W₂MoTa₆Ti₃ (Immm, orthorhombic) was studied in DFT-r2SCAN, where its volume equals 17.2 Å^3/atom.

Al₂GaAs₃ (Imm2, orthorhombic) (at 4 GPa) was studied in PET-OMat-S (machine-learned potential), where its volume equals 22.4 Å^3/atom.

Tl₂TeSeO₆F₂ (Pm, monoclinic) was studied in r2SCAN+D3(BJ), where its volume equals 16.5 Å^3/atom.

CaZrN2 (R-3m) (at 8 GPa) was studied in DFT-PBEsol, where its volume equals 12.5 Å^3/atom.

Within DFT-r2SCAN, Cu₂GeSeTe₂ (Cmc2₁, orthorhombic) is found to have a volume of 25.0 Å^3/atom.

Within PET-OMat-S (machine-learned potential), BaSrAsCl (R3m, rhombohedral) is found to have a volume of 34.9 Å^3/atom.

Al₂GaInO₆ (R3̄, rhombohedral) (-1% uniaxial strain along [0001]) was studied in DFT-r2SCAN, where its volume equals 10.4 Å^3/atom.

GaCo₃Mg₂ (R3̄m, rhombohedral) (-1% biaxial strain in the (0001) plane) was studied in DFT-PBEsol, where its volume equals 13.3 Å^3/atom.

ScFe (Pm-3m) was studied in HISS, where its volume equals 18.1 Å^3/atom.

Within DFT-PBEsol, AlGaO₃ (R3̄, rhombohedral) is found to have a volume of 9.1 Å^3/atom.

Within MS-PBEl, Ti₂CGe MAX phase is found to have a volume of 13.3 Å^3/atom.

Within OFR2, Cd₂Zr (Fddd, orthorhombic) is found to have a volume of 21.3 Å^3/atom.

Within DFT-r2SCAN, MoNb₃W₄ (Cm, monoclinic) is found to have a volume of 16.5 Å^3/atom.

W₅Mo₂ (R3̄m, rhombohedral) was studied in DFT (LDA), where its volume equals 15.3 Å^3/atom.

Cd₂MgSeTe₂ (Imm2, orthorhombic) was studied in DFT-r2SCAN, where its volume equals 32.3 Å^3/atom.

Within DFT (LDA), Ga₂AgLiS₄ (I4̄2m, tetragonal) (-1.2% biaxial strain in the (001) plane) is found to have a volume of 19.5 Å^3/atom.

Within DFT (LDA), BaCN₂ (R3̄m, rhombohedral) is found to have a volume of 19.3 Å^3/atom.

Within DFT-HSE06, InAgNi₄ (Cmmm, orthorhombic) is found to have a volume of 13.1 Å^3/atom.

Within OFR2, BaNi3 (R-3m) (-2% uniaxial strain along [0001]) is found to have a volume of 18.5 Å^3/atom.

AuLa₂Sb (P4/mmm, tetragonal) was studied in AM05, where its volume equals 27.8 Å^3/atom.

Within DFT-PBEsol, CuW₅ (Cmmm, orthorhombic) is found to have a volume of 15.2 Å^3/atom.

Experiment gives CN6O (Pnma) a volume of 13.58 Å³/atom (150 K, diffraction). CN₆O (Pnma, orthorhombic) was studied in r2SCAN+D3(BJ)-ATM, where its volume equals 13.3 Å^3/atom.

Within DFT-HSE06, Hg₂CdMgS₄ (Pm, monoclinic) is found to have a volume of 25.1 Å^3/atom.

Pb₃HgSe₃Te (R3m, rhombohedral) was studied in DFT-PBEsol, where its volume equals 30.5 Å^3/atom.

Experiment gives unstrained Ga2Se2Te (I41md) a volume of 28.26 Å³/atom (diffraction). Ga2Se2Te (I41md) (-1% uniaxial strain along [001]) was studied in DFT-HSE06, where its volume equals 29.2 Å^3/atom.

Within PET-OMat-S+D3(BJ) (machine-learned potential), Al₂LuN₃ (Imm2, orthorhombic) is found to have a volume of 12.2 Å^3/atom.

Zn₂Ag₃La (P6/mmm, hexagonal) was studied in DFT-PBEsol, where its volume equals 19.3 Å^3/atom.

Within DFT (LDA), TaRu5Si4 (P4/mmm) (+1.5% biaxial strain in the (110) plane) is found to have a volume of 13.0 Å^3/atom.

AuSc₂Mg (P4/mmm, tetragonal) was studied in DFT-PBEsol, where its volume equals 20.4 Å^3/atom.

Within DFT-r2SCAN, ZnY₂Si₂ (Immm, orthorhombic) is found to have a volume of 20.3 Å^3/atom.

GaMnInF₆ (P312, trigonal) (+3% biaxial strain in the (0001) plane) was studied in DFT-r2SCAN, where its volume equals 16.7 Å^3/atom.

Within B1WC, In₂CdGeSb₄ (I4̄2m, tetragonal) is found to have a volume of 32.3 Å^3/atom.